First-principles data

DFT (r2SCAN) run on NiPdO2 [R-3m] finished: largest atomic moment = 1.46 μB, magnetisation = 0.00 T
DFT (r2SCAN) run on oxyvanite (trivanadium pentoxide) finished: largest atomic moment = 1.43 μB, magnetisation = 0.72 T, size of the spin polarisation at Fermi level = 100 %, lead of parallel spins over the best other order = 43 meV per magnetic atom [experiment: V3O5 (P2/c): ordered moment 1.28 μB (for V, 1.5 K, neutron powder diffraction)]
DFT (r2SCAN) run on Na₄Ag₃F₈ [Cmmm] (remark: the magnetic order is undecided) finished: largest atomic moment = 0.37 μB, magnetisation = 0.06 T, size of the spin polarisation at Fermi level = 96 %, lead of parallel spins over the best other order = 0.3 meV per magnetic atom
DFT (r2SCAN) run on Cs₂Np₂O₇ [C2/m] finished: largest atomic moment = 0.85 μB, magnetisation = 0.00 T, lead of parallel spins over the best other order = -7 meV per magnetic atom
DFT (r2SCAN) run on BaUF6 [C2] (remark: the magnetic order is undecided) finished: largest atomic moment = 1.70 μB, magnetisation = 0.20 T
DFT (r2SCAN) run on ThFe₃Co₂ [P6/mmm] finished: largest atomic moment = 2.79 μB, magnetisation = 1.31 T, size of the spin polarisation at Fermi level = 60 %, lead of parallel spins over the best other order = 113 meV per magnetic atom
DFT (PBE) run on Li₃CeAl₆ [P6/mmm] finished: largest atomic moment = 0.76 μB, magnetisation = 0.00 T, size of the spin polarisation at Fermi level = 0.0 %, lead of parallel spins over the best other order = -1 meV per magnetic atom
DFT (r2SCAN) run on NaBiCu₂O₄ [P4/nmm] finished: largest atomic moment = 0.53 μB, magnetisation = 0.00 T, lead of parallel spins over the best other order = -101 meV per magnetic atom
DFT (r2SCAN) run on LiSr₂CoN₂ [P4₂/mnm] finished: largest atomic moment = 1.58 μB, magnetisation = 0.22 T, lead of parallel spins over the best other order = 11 meV per magnetic atom
DFT (r2SCAN) run on Cr₂Mn₃Ni₉P₇ [P6̄] (remark: the magnetic order is undecided) finished: largest atomic moment = 3.40 μB, magnetisation = 0.51 T, size of the spin polarisation at Fermi level = 33 %
r2SCAN+rVV10 run on BaFe₂Te₃ [Amm2] finished: largest atomic moment = 3.19 μB, magnetisation = 0.00 T, lead of parallel spins over the best other order = -130 meV per magnetic atom
r2SCAN+rVV10 run on Mn3NiN [P4/nmm] finished: largest atomic moment = 3.46 μB, magnetisation = 0.00 T, size of the spin polarisation at Fermi level = 0.0 %, lead of parallel spins over the best other order = -232 meV per magnetic atom
r2SCAN+rVV10 run on CsCuF₃ [I4/mcm] finished: largest atomic moment = 0.71 μB, magnetisation = 0.00 T, lead of parallel spins over the best other order = -72 meV per magnetic atom
DFT (r2SCAN) run on BiCuCr₂O₆ [P1] finished: largest atomic moment = 2.17 μB, magnetisation = 0.43 T, size of the spin polarisation at Fermi level = 100 %
DFT (r2SCAN) run on PaBeSi [P63/mmc] (remark: the magnetic order is undecided) finished: largest atomic moment = 0.47 μB, magnetisation = 0.15 T, size of the spin polarisation at Fermi level = 11 %, lead of parallel spins over the best other order = 1 meV per magnetic atom
DFT (PBE) run on Ba2LuUO6 [Fm-3m] finished: largest atomic moment = 0.84 μB, magnetisation = 0.07 T, lead of parallel spins over the best other order = 0.0 meV per magnetic atom